CsIrS₂ [P3̄m1] was studied in AK13, where its average electronic part of the relative permittivity equals 7.248 and its directionally averaged long-wavelength refractive index equals 2.692.
Within r2SCAN, BeZnSe₂ [R3m] is found to have an average electronic part of the relative permittivity of 5.955, a directionally averaged long-wavelength refractive index of 2.440 and a refractive index difference n_e − n_o of 0.028.
CdZn₂Se₃ [Imm2] was studied in HLE16, where its average electronic part of the relative permittivity equals 5.145 and its directionally averaged long-wavelength refractive index equals 2.268.
NiAs-type MgS was studied in LDA, where its average electronic part of the relative permittivity equals 5.553, its directionally averaged long-wavelength refractive index equals 2.356 and its refractive index difference n_e − n_o equals 0.008. As measured, MgS (halite structure, Fm-3m) has a refractive index of 2.27 (at 589 nm). As measured, MgS (rock-salt, Fm-3m) has an electronic permittivity of 5.11.
Ca₂S₃O₃ [C2] was studied in BLYP (remark: doubtful), where its average electronic part of the relative permittivity equals 5.968 and its directionally averaged long-wavelength refractive index equals 2.443.
CsKLiInCl₆ [P3m1] was studied in r2SCAN, where its average electronic part of the relative permittivity equals 2.671, its directionally averaged long-wavelength refractive index equals 1.634 and its refractive index difference n_e − n_o equals 0.007.
Within r2SCAN, Li2TiO3 [Cmmm] is found to have an average electronic part of the relative permittivity of 4.592 and a directionally averaged long-wavelength refractive index of 2.143.
Within PBEsol, LiAuPbTe₂ [P2/c] (remark: doubtful) is found to have an average electronic part of the relative permittivity of 13.95 and a directionally averaged long-wavelength refractive index of 3.735.
Within AK13, zinc-blende ZnS [F4̄3m] ([110]–[001] shear strain: +2.25%) is found to have an average electronic part of the relative permittivity of 4.801 and a directionally averaged long-wavelength refractive index of 2.191. As measured, unstrained ZnS (sphalerite, F-43m) has a refractive index of 2.37 (at 589 nm, mineral). As measured, unstrained ZnS (zincblende, F-43m) has an electronic permittivity of 5.
Within r2SCAN, Li₂ZrGeN₂O₂ [Pmm2] is found to have an average electronic part of the relative permittivity of 5.841 and a directionally averaged long-wavelength refractive index of 2.417.
Within PBEsol, ordered InAl₀.₅Ga₀.₅Se₃ [P1] (at p = 4 GPa) (remark: doubtful) is found to have an average electronic part of the relative permittivity of 9.012 and a directionally averaged long-wavelength refractive index of 3.002.
Within r2SCAN, CuAlTe2 [I-42d] is found to have an average electronic part of the relative permittivity of 8.575 and a directionally averaged long-wavelength refractive index of 2.928. In experiments on it, the refractive index is 3.3 (chalcopyrite).
Within r2SCAN, Na3TaSe4 [I-42m] is found to have an average electronic part of the relative permittivity of 3.594, a directionally averaged long-wavelength refractive index of 1.896 and a refractive index difference n_e − n_o of -0.015.
RbTlSiSe3 [P1] was studied in r2SCAN, where its average electronic part of the relative permittivity equals 5.046 and its directionally averaged long-wavelength refractive index equals 2.246.
Within r2SCAN, KH₂N [P2₁/m] is found to have an average electronic part of the relative permittivity of 2.543 and a directionally averaged long-wavelength refractive index of 1.595.
Within PBEsol, LuMgNO [P4/mmm] (biaxially strained by +1% in the (110) plane) (remark: doubtful) is found to have an average electronic part of the relative permittivity of 7.419 and a directionally averaged long-wavelength refractive index of 2.724.
CdZn₅Se₂Te₄ [P3m1] was studied in PBEsol (remark: doubtful), where its average electronic part of the relative permittivity equals 8.481, its directionally averaged lattice thermal conductivity κ_L at 300 K equals 6.633 W/m·K, its lattice thermal conductivity perpendicular to the c axis at 300 K equals 7.271 W/m·K, its c-axis κ_lat at 300 K equals 5.357 W/m·K, its Tr(κ_L)/3 at 300 K with zero isotopic mass variance equals 6.817 W/m·K and its directionally averaged long-wavelength refractive index equals 2.912.
RbMg₄SbBi₂ [P4/mmm] was studied in r²SCAN+D3(BJ)-ATM (remark: doubtful), where its average electronic part of the relative permittivity equals 8.754 and its directionally averaged long-wavelength refractive index equals 2.959.
CsAlSe₂ [Ama2] was studied in EV93, where its average electronic part of the relative permittivity equals 3.357 and its directionally averaged long-wavelength refractive index equals 1.832.
Within r2SCAN, ordered K₀.₅Na₀.₅C [Pmmn] is found to have an average electronic part of the relative permittivity of 2.597 and a directionally averaged long-wavelength refractive index of 1.611.
YSc₂In₃S₆ [C2/m] (at the lattice parameters of YSc₂In₃Se₆) was studied in PBEsol (remark: doubtful), where its average electronic part of the relative permittivity equals 9.122 and its directionally averaged long-wavelength refractive index equals 3.020.
Within PBEsol, BeCd₃SeTe₃ [Cm] (at the lattice parameters of BeZn₃SeTe₃) (remark: doubtful) is found to have an average electronic part of the relative permittivity of 8.957 and a directionally averaged long-wavelength refractive index of 2.993.
Within PBEsol, Ba₂SrCdS₄ [Cmmm] (remark: doubtful) is found to have an average electronic part of the relative permittivity of 5.884 and a directionally averaged long-wavelength refractive index of 2.426.
Within PBEsol, Zn₅CdTe₆ [P31m] (remark: doubtful) is found to have an average electronic part of the relative permittivity of 8.773 and a directionally averaged long-wavelength refractive index of 2.962.
NaHgPS4 [I-4] was studied in r2SCAN, where its average electronic part of the relative permittivity equals 4.559, its directionally averaged long-wavelength refractive index equals 2.135 and its refractive index difference n_e − n_o equals 0.027.
Rb₂PdF₂I₂ [Pmm2] was studied in AM05 (remark: doubtful), where its average electronic part of the relative permittivity equals 3.409 and its directionally averaged long-wavelength refractive index equals 1.846.
Al₂Te₄Se [I4/m] was studied in PBEsol (remark: doubtful), where its average electronic part of the relative permittivity equals 15.28 and its directionally averaged long-wavelength refractive index equals 3.909.
Within r2SCAN, Fr₃CsBr₄Cl₄ [Amm2] is found to have an average electronic part of the relative permittivity of 3.068 and a directionally averaged long-wavelength refractive index of 1.752.
rock-salt BaO was studied in LDA, where its average electronic part of the relative permittivity equals 4.283, its directionally averaged long-wavelength refractive index equals 2.070 and its refractive index difference n_e − n_o equals 0.000. As measured, it has an electronic permittivity of 3.83 and a refractive index of 1.98 (rock-salt, at 589 nm).
K2OsO2Br3Cl [Fmm2] was studied in LDA, where its average electronic part of the relative permittivity equals 3.853 and its directionally averaged long-wavelength refractive index equals 1.963.
Within r2SCAN, CN [Pnnm] is found to have an average electronic part of the relative permittivity of 5.051 and a directionally averaged long-wavelength refractive index of 2.248. In the lab, CN (Pbca) shows a refractive index of 1.462 (film, at 670 nm, 100 K, two-laser interferometry).
Y₃AlIn₂O₉ [Cc] was studied in r2SCAN, where its average electronic part of the relative permittivity equals 3.874 and its directionally averaged long-wavelength refractive index equals 1.968.